DFT results

formula; space group; system; experiment; method; remark; result
Hf5Os4Co intermetallic; P4/mmm; -; -; HSE; -; DOS within ~0.2 eV of E_F 0.196 states/eV per atom
magnesium aluminum phosphide Mg3Al2P4; C2/c; at a pressure of 6 GPa; -; SevenNet-0 (machine-learned potential); -; mean atomic volume 18.6 A^3/atom
aluminum sulfide Al2S3; Cm; -; -; MN12-L; doubtful; harmonic mean of the directional hole effective masses 1.227 m0
La2Pd2Ag intermetallic; Cmmm; (001)-plane biaxial strain: -1%; -; r²SCAN; -; computed E_g 0.00 eV
potassium zinc tin selenide K2ZnSnSe4; I-42m; -; -; DFT-LDA; -; mean atomic volume 24.9 A^3/atom
barium cobalt silver nitride Ba2CoAgN; P4/mmm; -; -; HSE; -; mean atomic volume 23.7 A^3/atom
ordered BaZr0.75Ti0.25O3; P4/mmm; at a pressure of 6 GPa; -; r²SCAN; -; relative volume variation -3.297 %
MoRh3Al2 intermetallic; P4/mmm; -; -; MACE-MPA-0 (machine-learned potential); -; mean atomic volume 13.9 A^3/atom
calcium carbide CaC2; I4/mmm; -3.6% biaxial (110) strain at constant perpendicular cell length; -; GLLB-SC; -; computed E_g 2.48 eV
rock-salt SnC; -; -; -; r²SCAN; -; "density 8.090 g cm⁻³; average nearest-neighbour interatomic distance 2.376 Å; length of lattice vector a 4.752 Å; minimum nearest-neighbour distance for Sn 2.376 Å"
calcium ruthenium iridium oxide Ca2RuIrO6; C2/m; -; -; WC; -; magnetization M 0.16 μ_B/atom
barium neodymium manganese oxide BaNdMn2O5; P4/mmm; -; -; GGA-PBEsol; -; mean atomic volume 12.6 A^3/atom
UIrGa5 intermetallic; P4/mmm; uniaxial strain ε = +1.5% along [100]; -; r²SCAN; without LO-TO splitting; highest phonon wavenumber at q = 0 (without LO–TO splitting) 246 1/cm
barium strontium zinc oxide BaSr2Zn3O6; C2; -; -; GGA-PBEsol; -; ΔH_f -2.12 eV per atom
alpha-CF4; C2/c; -; volume = 13.28 Å³/atom (diffraction); r²SCAN+D3(BJ); -; mean atomic volume 12.6 A^3/atom
lithium iron selenide LiFeSe2; I41/amd; -; -; GGA-PBEsol; -; magnetization M 0.64 μ_B/atom